* Al₂CO (space group P4̄m2, no. 115), neutral point defect V_O, 32 atoms per supercell: GW (G0W0 from r2SCAN) calculated largest eigenvalue gap in the neighborhood of the Fermi level 2.171 eV, calculated E_LUMO − E_HOMO 2.171 eV
* H₆AlO₄Br (space group C2/c, no. 15): HSE calculated largest eigenvalue gap in the neighborhood of the Fermi level 6.136 eV, calculated E_LUMO − E_HOMO 6.136 eV
* ordered Sn₀.₈Ge₀.₂Te (space group I4, no. 79), point defect Pb_Ge, site fraction 1/4: GGA-PBEsol calculated largest eigenvalue gap in the neighborhood of the Fermi level 0.301 eV, calculated E_LUMO − E_HOMO 0.301 eV
* chalcopyrite ZnSnSb₂, point defect P_Sb, site fraction 1/16: HSE calculated largest eigenvalue gap in the neighborhood of the Fermi level 0.481 eV, calculated E_LUMO − E_HOMO 0.481 eV [experimental value: undoped ZnSnSb2 (I-42d): band gap = 0.4 eV]
* ordered In₀.₅Ga₀.₅N (space group Cc, no. 9): GGA-PBEsol calculated largest eigenvalue gap in the neighborhood of the Fermi level 0.497 eV, calculated E_LUMO − E_HOMO 0.497 eV [experimental value: In0.5Ga0.5N (alloy, wurtzite, P63mc): band gap = 1.75 eV (film, 295 K, optical absorption)]
* Al₃PSb₂ (space group Pm, no. 6), neutral point defect V_Sb (site 1 of 4), 48 atoms per supercell: HSE calculated largest eigenvalue gap in the neighborhood of the Fermi level 0.799 eV, calculated E_LUMO − E_HOMO 0.000 eV
* Ba₂CdWO₆ (space group I4/m, no. 87): DD-RSH-CAM calculated largest eigenvalue gap in the neighborhood of the Fermi level 5.755 eV, calculated E_LUMO − E_HOMO 5.755 eV
* R-Nb₂O₅, point defect H_O (next to 2 Nb), site fraction 1/30: HSE calculated largest eigenvalue gap in the neighborhood of the Fermi level 3.530 eV, calculated E_LUMO − E_HOMO 0.000 eV [experimental value: undoped Nb2O5 (amorphous): band gap = 3.4 eV]
* ordered Cd₀.₂₅Zn₀.₇₅Se₀.₅Te₀.₅ (space group Amm2, no. 38), point defect Sb_Te (next to 2 Cd and 2 Zn), site fraction 1/8: HSEsol calculated largest eigenvalue gap in the neighborhood of the Fermi level 0.360 eV, calculated E_LUMO − E_HOMO 0.360 eV, M_tot per cell 1 μ_B, maximum local spin moment 0.247 μ_B
* In3Ga4PAs6 (space group P1), neutral Ga-on-In antisite (next to 3 As and 1 P), 28-atom cell: HSE calculated largest eigenvalue gap in the neighborhood of the Fermi level 0.892 eV, calculated E_LUMO − E_HOMO 0.892 eV
* RbCrS₂O₈ (space group P3̄, no. 147), point defect P_O (4-fold site), site fraction 1/24: HSE (remark: doubtful) calculated largest eigenvalue gap in the neighborhood of the Fermi level 1.628 eV
* MgTa2O6 (space group P42/mnm), Ni substituting for Mg, 1 in 4: HISS calculated largest eigenvalue gap in the neighborhood of the Fermi level 5.221 eV, calculated E_LUMO − E_HOMO 5.221 eV, M_tot per cell 2 μ_B, maximum local spin moment 1.786 μ_B [experimental value: undoped MgTa2O6 (P42/mnm): band gap = 4.28 eV (absorption edge in optical transmission)]
* SrGd₂O₄ (space group Fd3̄m, no. 227), neutral point defect V_Gd, 28 atoms per supercell: HISS (remark: doubtful) calculated largest eigenvalue gap in the neighborhood of the Fermi level 3.809 eV, calculated E_LUMO − E_HOMO 0.000 eV, M_tot per cell 46 μ_B, maximum local spin moment 6.933 μ_B
* Cu₂ZnI₄ (space group P4̄2m, no. 111): DSH calculated largest eigenvalue gap in the neighborhood of the Fermi level 3.765 eV, calculated E_LUMO − E_HOMO 3.765 eV [experimental value: Cu2ZnI4 (I-42m): band gap = 3.1 eV (film, optical absorption)]
* beta-cristobalite SiO₂ (space group I4̄2d, no. 122), point defect Be_Si, site fraction 1/16: r²SCAN calculated largest eigenvalue gap in the neighborhood of the Fermi level 5.328 eV, calculated E_LUMO − E_HOMO 1.034 eV [experimental value: undoped SiO2 (quartz, P3121): band gap = 9.0 eV (approximate)]
* Cs₂TlTiBr₆ (space group I4/mmm, no. 139): PBE0 (remark: doubtful) calculated largest eigenvalue gap in the neighborhood of the Fermi level 3.300 eV, calculated E_LUMO − E_HOMO 3.300 eV